Simulation summary

With DSH, we obtain for the lithium potassium mercury telluride LiKHgTe (F-43m) a calculated band gap of 1.74 eV.
Calculations on the lithium mercury lead oxide Li₂HgPbO₄ (I-42m) with GW (G₀W₀@HSE06) yield a calculated band gap of 1.98 eV.
With DFT-HSE06, we obtain for InGeSbSe₄ (R3m) (+2.25% shear strain between [11-20] and [0001]) a calculated band gap of 0.22 eV.
With HISS, we obtain for burnt lime (P6₃/mmc) a calculated band gap of 5.65 eV. In experiments on CaO (Fm-3m), the band gap is 7.0 eV.
Calculations on CsSbSTe (R3m) with DFT-r2SCAN yield a calculated band gap of 1.15 eV.
Calculations on ordered Cs₀.₂K₀.₆Rb₀.₂F (Cm) with r2SCAN50+SOC yield a calculated band gap of 11.32 eV.
Calculations on Nb3WMo4 (P4/mmm) with DFT-r2SCAN yield a calculated band gap of 0.00 eV.
With RS-DDH, we obtain for SnSe (I4/m) a calculated band gap of 1.03 eV. Experiment gives SnSe (Pnma) a band gap of 0.9 eV (approximate).
With DFT-r2SCAN, we obtain for CaPdF6 (Fm-3m) (+3% biaxial strain in the (111) plane, other dimensions held) a calculated band gap of 2.46 eV.
Calculations on the Ba-Rh-Zn compound BaRh₂Zn (C2/m) with HISS yield a calculated band gap of 0.00 eV.
With DFT-PBEsol, we obtain for LiNbO3-type lithium metatantalate a calculated band gap of 3.79 eV. In the lab, LiTaO3 (R3c) shows a band gap of 4.8 eV (powder, UV-vis diffuse reflectance).
With DFT-HSE06, we obtain for the Ru-Ni-Al compound Ru₂NiAl₃ (P4/mmm) (on the lattice of Ru2RhAl3) a calculated band gap of 0.00 eV.